Calculated properties

## tetragonal BeSnP2 in #122
PBEsol results
theoretical direct gap E_g,dir: 0.970 eV

## trigonal K3Ga3S3Te2Se in #157, in the unit cell of Tl3Ga3S3Te2Se
rVV10 results
remark: doubtful: a control may not isolate what it is meant to, or may not be quite as described
theoretical direct gap E_g,dir: 0.260 eV

## monoclinic ordered Pb2PI0.5Br0.5 in #10, in the unit cell of Ba4P2IBr
LC-ωPBE results
theoretical direct gap E_g,dir: 4.105 eV

## monoclinic RuO4 in #15
BEEF-vdW results
theoretical direct gap E_g,dir: 2.533 eV

## rhombohedral ordered AlP0.25As0.75 in #160, (0001)-plane biaxial strain: -1%
DD-r2SCANH results
theoretical direct gap E_g,dir: 3.140 eV

## r-BN in R3m, at 3 GPa
HSE06 results
theoretical direct gap E_g,dir: 6.153 eV
measured: BN (hexagonal (layered), P63/mmc): smallest direct gap 6.42 eV (film, 300 K, photocurrent excitation spectroscopy)

## rhombohedral Cd2YAsO6 in #146
HSE06 results
theoretical direct gap E_g,dir: 3.540 eV

## rhombohedral Ag3TaS3Se in #160
r2SCANh+SOC results
theoretical direct gap E_g,dir: 3.102 eV

## monoclinic BaGeAs2O8 in #12
DD-r2SCANH results
theoretical direct gap E_g,dir: 7.167 eV

## monoclinic Se2S in #5, (010)-plane biaxial strain: -0.5%
r2SCAN+D3(BJ) results
remark: doubtful: it relaxed to a cell whose proportions differ from the given one's by over 8%
theoretical direct gap E_g,dir: 1.759 eV

## 2H-WSe2 in P63/mmc
HSE06+D3(BJ) results
theoretical direct gap E_g,dir: 1.944 eV
measured: smallest direct gap 1.71 eV (2H, 77 K, A exciton transition energy, exciton binding not added)

## orthorhombic FeC4O4 in #72, in the unit cell of RuC4O4
PBEsol results
theoretical direct gap E_g,dir: 1.794 eV

## BaCdPH in P63mc, on the lattice of BaCaPH
HISS results
theoretical direct gap E_g,dir: 1.651 eV

## cubic C in #227, +2.4% [111] uniaxial strain, lateral dimensions fixed
HSE06 results
theoretical direct gap E_g,dir: 6.387 eV
measured: unstrained C (diamond, Fd-3m): smallest direct gap 7.4 eV (298 K)

## rhombohedral Li2CdGeBr6 in #146, in the unit cell of Li2CdSnBr6
HSE06 results
theoretical direct gap E_g,dir: 3.569 eV

## InSiTe2S in C2, at 0.5 GPa
LDA results
theoretical direct gap E_g,dir: 0.792 eV

## tetragonal Cs2ZrBr5I in #107
DD-RSH-CAM results
theoretical direct gap E_g,dir: 4.954 eV

## K2ZnO2 in I4/mmm
DD-r2SCANH results
theoretical direct gap E_g,dir: 5.156 eV

## HfZrN2O in I4mm, at 6 GPa
PBEsol results
theoretical direct gap E_g,dir: 2.030 eV

## delafossite ScCuO2 in R-3m
GW (G0W0@HSE06) results
theoretical direct gap E_g,dir: 3.859 eV
measured: optical gap 3.88 eV (3-layer polytype, powder, UV-vis absorption spectra)

## tetragonal CdBeSSe in #115
GW (G0W0@r2SCAN) results
theoretical direct gap E_g,dir: 3.013 eV

## wurtzite ZnS in P63mc
HSE06 results
theoretical direct gap E_g,dir: 3.305 eV
measured: band gap 3.91 eV (2H, 2 K, gap at Gamma)

## monoclinic ordered Ga0.5Al0.5BN2 in #6, biaxially strained by +3% in the (010) plane, cell otherwise fixed
r2SCAN-L results
theoretical direct gap E_g,dir: 3.462 eV

## rhombohedral ordered AlP0.4As0.2Sb0.4 in #160
PBEsol results
theoretical direct gap E_g,dir: 0.501 eV

## Li2NbAsO6 in R-3
r2SCAN results
theoretical direct gap E_g,dir: 3.632 eV

## LaScO3 in P21/m
evGW0@r2SCAN results
theoretical direct gap E_g,dir: 5.603 eV
measured: LaScO3 (Pnma): band gap 6.0 eV (onset of optical conductivity)

## triclinic CuBiW2O8 in #1, (001)-plane biaxial strain: -1%
r2SCAN results
remark: doubtful: the k-points may have missed a band edge, or a crossing of bands
theoretical direct gap E_g,dir: 1.438 eV
measured: unstrained CuBiW2O8 (P1): smallest direct gap 1.95 eV (powder, optical absorption)

## tetragonal NaInCl4 in #82
QSGW results
theoretical direct gap E_g,dir: 7.837 eV

## monoclinic CsRbOsO2F4 in #8, biaxially strained by +3% in the (001) plane, cell otherwise fixed
HSE06 results
theoretical direct gap E_g,dir: 3.217 eV

## CaMgBiCl in R-3m
evGW0@r2SCAN results
theoretical direct gap E_g,dir: 2.261 eV

## BiScS3 in P21/m
PBE0 results
theoretical direct gap E_g,dir: 2.953 eV

## monoclinic ordered Zr0.5Ti0.5O2 in #5, (001)-plane biaxial strain: -1.5%
MS-PBEl results
remark: doubtful
theoretical direct gap E_g,dir: 2.976 eV
measured: unstrained Zr0.5Ti0.5O2 (alloy, Pbcn): band gap 3.65 eV (diffuse reflectance at room temperature)